ZrPtS4 [P2/m], +3% uniaxial strain along [010] | GW (G₀W₀@PBE) | calculated band-gap energy 1.15 eV
InNbC2 [P63mc] | DFT (PBEsol) | calculated band-gap energy 0.40 eV
tantalum ditelluride (TaTe2) [Pa-3] | r2SCAN+rVV10 | calculated band-gap energy 0.00 eV; vs experimental value: TaTe2 (C2/m): band gap = 0 eV (metallic, no gap)
CaTiSiO5 [C2/c], +4.5% biaxial strain in the (100) plane | r2SCAN meta-GGA | calculated band-gap energy 3.12 eV
BaPbNb2O6 [I4/mmm] | DFT-LDA | calculated band-gap energy 0.00 eV
HfGeTi2S8 [Pmm2] | HSEsol | calculated band-gap energy 0.87 eV
HfZr2SiO8 [I-4], on the lattice of HfZr2TiO8 | DFT (PBEsol) | calculated band-gap energy 4.01 eV
ordered NbS1.25Se0.75 [P3m1], +2% biaxial strain in the (0001) plane | GFN1-xTB (tight binding) | calculated band-gap energy 0.00 eV
Au2Cu2InAg [I4mm] | DFT (PBE) | calculated band-gap energy 0.00 eV
Pb3Nb2SnO9 [Pm] | HSE06 hybrid DFT | calculated band-gap energy 2.89 eV
Ga6Se7 [P21/m], at 2 GPa | PBEsol0 (remark: doubtful) | calculated band-gap energy 1.09 eV
ordered Ta0.5Nb0.5Al3 [P4/mmm], -0.5% biaxial strain in the (001) plane | RPBE | calculated band-gap energy 0.00 eV
SrC2N2S2 [C2/c], -2.4% uniaxial strain along [010] | HSEsol | calculated band-gap energy 4.78 eV
SrTiO3 [P4mm] | WC | calculated band-gap energy 1.79 eV; vs experimental value: SrTiO3 (perovskite, Pm-3m): band gap = 3.25 eV (indirect)
ordered W0.5Mo0.5Se2 [P-3m1], +3% biaxial strain in the (0001) plane | DFT (PBEsol) | calculated band-gap energy 0.58 eV; vs experimental value: W0.5Mo0.5Se2 (monolayer, P63/mmc): optical gap = 1.65 eV (monolayer, 12 K, photoluminescence)
VSnAs2Cl2 [P2/m], at 0.5 GPa | HSE06 hybrid DFT | calculated band-gap energy 0.00 eV
Mg6ZnO7 [R-3m] | DFT (PBE) | calculated band-gap energy 3.50 eV
InGa3Al4N8 [Cm], +1.5% uniaxial strain along [001] | r2SCAN+D4 | calculated band-gap energy 2.49 eV
orthorhombic perovskite barium titanium oxide, -3% biaxial strain in the (001) plane, other dimensions held | GW (G₀W₀@PBE) | calculated band-gap energy 3.80 eV; vs experimental value: unstrained BaTiO3 (P4mm): band gap = 3.1 eV (bulk)
Hf2ZrTi2N5 [Imm2] | PW91 | calculated band-gap energy 0.00 eV
ordered GaP0.25As0.75 [Pmm2] | GW (G₀W₀@PBE) | calculated band-gap energy 1.22 eV; vs experimental value: GaP0.25As0.75 (alloy, F-43m): band gap = 1.72 eV (film, photoluminescence)
TlScS2 [P63/mmc] | GW (G₀W₀@PBEsol) | calculated band-gap energy 1.38 eV; vs experimental value: band gap = 1.51 eV (optical)
HfSi3C4 [P3m1] | WC | calculated band-gap energy 0.87 eV
MgCd3Te4 [Cm], -1.2% biaxial strain in the (010) plane | HSE06@PBE | calculated band-gap energy 1.89 eV
Ba3HfTi2O9 [P4/mmm], at 3 GPa | DFT (PBEsol) | calculated band-gap energy 1.78 eV
Si2GeO6 [C2], +3% biaxial strain in the (001) plane | HSE06@PBE | calculated band-gap energy 6.35 eV
Li2PbGeSe4 [I-4] | HSE06@PBE | calculated band-gap energy 1.29 eV
Hf2ZrVN4 [Pmm2], on the lattice of Hf2ZrTiN4 | DFT (PBEsol) | calculated band-gap energy 0.00 eV
K3NbO8 [I-42m] | optB88-vdW | calculated band-gap energy 2.76 eV
Al2InGaS6 [P-6m2] | DFT (PBEsol) | calculated band-gap energy 0.27 eV
luzonite-type Al0.25Ga0.75As | RPBE | calculated band-gap energy 0.46 eV; vs experimental value: Al0.25Ga0.75As (alloy, F-43m): band gap = 1.81 eV (film, 300 K, direct, reflectivity)
YSc4N5 [Immm] | revTPSS | calculated band-gap energy 0.00 eV